Computed values

According to rVV10, CoCl₃ (cobalt(III) chloride) [#12] has a calculated E_gap of 0.9 eV.
According to DFT (LDA), the AuCu3-type USn₃(111) surface (thickness t = 7.9 Å) (remark: not the ground state) has a calculated E_gap of 0.0 eV. Measurements on bulk USn3 (Pm-3m) find a band gap of 0 eV (a metal, no gap).
According to MS0, a neutral missing Zn atom (site 2 of 2) in Mg₃Zn₄O₇ [#12] (periodic cell with 28 atoms) has a total spin magnetic moment of the cell of 2 μ_B and a largest single-site spin moment (m_max) of 0.278 μ_B.
According to MS-PBEl, the MgLaYAg(110) surface [#99] (thickness t = 7.9 Å) has a density of electronic states g(E) within roughly 0.2 eV on either side of the Fermi level of 1.123 states/eV per atom.
According to DFT-r2SCAN, Ag substituting for Hg (site 2 of 4) in BeHg2Te3 [P3m1] (25% Ag) has a length of lattice vector a of 4.328 Å, a c-axis length of 22.26 Å, an average distance from the dopant site to its 4 nearest neighbors of 2.743 Å and an atomic volume change ΔΩ/Ω0 of -3.272 %.
According to MACE-MPA-0 (machine-learned potential), the (001) surface of ScFe4P2 [P42/mnm] (5.3 Å film) has a specific surface energy of 2.1 J m-2.
At the MS0 level, a neutral He interstitial defect in Ir₃B₂ [#43] (periodic cell with 30 atoms) shows a density of electronic states g(E) within roughly 0.4 eV on either side of the Fermi level of 0.541 states/eV per atom.
At the MACE-MPA-0 (machine-learned potential) level, a neutral Ag vacancy in AgCu2SbTe4 [I-42m] (40-atom cell, from the pure elements) shows an E_form of 0.5 eV.
According to PET-OMAD-S (machine-learned potential), a substitutional Sb impurity in Te (tellurium) [#221] (1 in every 64 substituted) has a substitutional energy of -0.1 eV.
According to DFT-PBEsol, Se substituting for Te in a sheet of GeTe (germanium telluride) (6.25% Se substitution) has a density of electronic states g(E) within roughly 0.4 eV on either side of the Fermi level of 0.002 states/eV per atom.
According to WC, Fe substituting for Co (next to 2 Cu and 6 Sn) in Co₂AuCu₃Sn₆ [#149] (1 in every 6 substituted) (remark: doubtful: it includes the strain energy of another functional's geometry) has a substitutional energy of 0.5 eV.
According to DFT-HSE06, the (010) surface plane of Sc₂Te₃ (scandium(III) telluride) [#12] (thickness t = 6.1 Å) has a calculated direct band gap of 1.418 eV.
At the HSEsol level, a neutral missing O atom (next to 2 Pt and 1 Sn) in a sheet of SnPtO₄ (periodic cell with 36 atoms) (remark: doubtful) shows an ionization potential of 8.0 eV.
At the DFT (LDA) level, Rh substituting for Si (6-fold site) in Pt₂Si₃ [#194] (16.7% Rh substitution) shows a density of electronic states g(E) within roughly 0.4 eV on either side of the Fermi level of 0.406 states/eV per atom.
According to DFT (LDA), the Y₃Cu₄Zn₂(010) surface [#12] (thickness t = 4.3 Å) has a density of electronic states g(E) within roughly 0.2 eV on either side of the Fermi level of 0.802 states/eV per atom.
At the DFT-HSE06 level, the V₅Ga₃(100) surface [#119] (thickness t = 5.5 Å) shows a work function of 4.4 eV.
According to mBEEF, the RhNbO₄(110) surface [#109] (thickness t = 11.9 Å) has an ionization potential of 7.0 eV.
At the DFT-HSE06 level, the TaCo₂B₄(001) surface [#71] (thickness t = 6.2 Å) shows a density of electronic states g(E) within roughly 0.2 eV on either side of the Fermi level of 0.465 states/eV per atom.
According to DFT-PBEsol, Sc₃Pt₂Ga [#71] has a cell volume per atom of 18 Å3/atom.
At the optB86b-vdW level, Hg3InGa2Te3I3 [P31m] shows an E_form of -0.4 eV atom⁻¹.
According to DFT-HSE06, La₃SeO₃ [#148] has an E_form of -3.2 eV atom⁻¹.
At the DFT-r2SCAN level, a neutral Ta vacancy (3-fold site) in Ta4IrC2 [P21/m] (28-atom cell) shows a density of electronic states g(E) within roughly 0.4 eV on either side of the Fermi level of 0.455 states/eV per atom.
According to r2SCAN+D3(BJ)-ATM, CaMg6VO8 [P4/mmm] has a calculated largest energy gap near the Fermi level of 1.940 eV and a calculated energy gap between occupied and unoccupied states of 1.085 eV.
At the optB88-vdW level, a two-dimensional crystal of NbSn₃S₈ [#12] (layer number N = 1) shows an E_form of -0.5 eV atom⁻¹.
According to DFT-PBEsol, the (010) surface of K2N2Cl [C2/m] (8.4 Å film) has a density of electronic states g(E) within roughly 0.2 eV on either side of the Fermi level of 0.629 states/eV per atom.
According to RS-DDH, Cd₂OS [#8] has a calculated largest energy gap near the Fermi level of 1.286 eV and a calculated energy gap between occupied and unoccupied states of 1.286 eV.
At the DFT (LDA) level, Fe substituting for Cu in Cu2CdSnTe4 [I-42m] (1 in 8) (remark: doubtful: the run may have ended in a false, metastable or unconverged electronic or spin state) shows a total spin magnetic moment of the cell of 0.000 μ_B and a largest single-site spin moment (m_max) of 0.000 μ_B.
At the DFT-r2SCAN level, MgCe2Si2 [P4/mbm] shows a density of electronic states g(E) within roughly 0.4 eV on either side of the Fermi level of 1.378 states/eV per atom and a largest single-site spin moment (m_max) of 0.820 μ_B. As measured, it has an ordered moment of 1.4 μB (for Ce, at 2 K, by neutron diffraction, on a single crystal).
According to PBEsol+DMFT, the Zr₃Fe(110) surface [#123] (thickness t = 6.8 Å) has a largest local d moment surviving at long times in the paramagnet of 0.496 μ_B, a largest equal-time local magnetic moment of any d shell of 1.831 μ_B and a quasiparticle mass enhancement of 1.231.
According to DFT-HSE06, Pb substituting for Ba in BaCaCuO₃ [#2] (1 in every 6 substituted) has a density of electronic states g(E) within roughly 0.4 eV on either side of the Fermi level of 0.093 states/eV per atom.
At the DFT-r2SCAN level, a neutral missing Ag atom (4-fold site) in Ba₂Ag₆As₅ [#139] (26-site supercell, all Δμ = 0 relative to the elemental phases) shows an E_form of 0.2 eV.
According to DD-r2SCANH, a neutral S vacancy in Y2SSeH2 [P-3m1] (24-atom cell) (remark: doubtful) has a calculated largest energy gap near the Fermi level of 1.570 eV.